* Ca2LaN2 (space group No. 12): DFT-HSE06 average volume per atom 22.3 Å^3/atom
* Ga3PAsSb (space group No. 20): DFT-PBEsol average volume per atom 23.5 Å^3/atom
* KNaLi2Be4P4 (space group No. 12): DFT-r2SCAN average volume per atom 16.5 Å^3/atom
* Cd2Ge2As3P (space group No. 5): DFT-r2SCAN average volume per atom 24.5 Å^3/atom
* Zr2SSeTe2 (space group No. 156): rVV10 average volume per atom 27.9 Å^3/atom
* MgZrTeO6 (space group P312), +1% biaxial strain in the (11-20) plane: PET-MAD-S 1.6+D3(BJ) (machine-learned potential) average volume per atom 12.1 Å^3/atom
* Pb2Cd2S3Te (space group No. 6): DFT-HSE06 average volume per atom 30.6 Å^3/atom
* CdGa2Se4 (space group No. 111): DFT-HSE06 average volume per atom 26.3 Å^3/atom; vs experimental value: CdGa2Se4 (I-4): volume = 25.28 Å³/atom (diffraction)